Computed values

DFT-LDA gives the (001) surface of rock-salt NaF (Fm-3m) (4.5 Å film) an electron affinity (EA) of 1.33 eV.
GGA-PBE gives orthorhombic LaScO3 a computed VBM–CBM gap of 3.97 eV. When LaScO3 (Pnma) is measured, the band gap is 6.0 eV (onset of optical conductivity).
PBE+D3 predicts that InGaAlSb3(100) surface (Imm2, No. 44) (4.4 Å slab) has an IP of 4.81 eV.
GGA-PBE gives the (110) surface of vacancy-ordered double perovskite Cs2PbCl6 (Fm-3m) (7.7 Å film) a computed lowest direct band-gap energy E_dir of 1.558 eV.
GGA-PBEsol gives the (001) surface of alpha-cristobalite GeO2 (P41212) (5.4 Å film) an average nearest-neighbour interatomic distance of 1.722 Å, a film thickness (nucleus to nucleus) of 4.987 Å and a closest atom–atom distance of 1.655 Å.
MACE-MPA-0 (machine-learned potential) gives the (010) surface of Ta2O5 (Cmmm) (13.0 Å film) a surface energy of 0.69 J/m^2.
LAK predicts that N_C in Nb2InC MAX phase (on 1 of 8 sublattice sites) (remark: doubtful: it includes the strain energy of another functional's geometry) has a substitution energy of -0.47 eV.
r²SCAN gives Sn_As in anti-K2NiF4-type Ca4As2O (25% Sn substitution) a unit-cell edge length a of 4.574 Å, a c-axis length of 15.94 Å, a mean distance between the dopant and its 9 nearest neighbours of 3.260 Å and a ΔV/V (per-atom volumes) of 4.690 %.
PET-OMAD-S (machine-learned potential) gives BiSb(11-20) surface (R3m, No. 160) (9.0 Å slab) a surface energy of 0.37 J/m^2.
GGA-PBE predicts that the (010) surface of WP2 (Cmc21) (22.4 Å film) has a surface energy of 1.41 J/m^2.
r2SCAN+rVV10 gives zincblende Si0.5Ge0.5(110) surface (hydrogen-terminated film, 7.9 Å thick) an IP of 4.73 eV.
GGA-PBEsol predicts that CaAgAs (P-62m, No. 189) has a volume of 20.6 Å³/atom. As measured, CaAgAs (P-62m) has a volume of 21.32 Å³/atom (diffraction).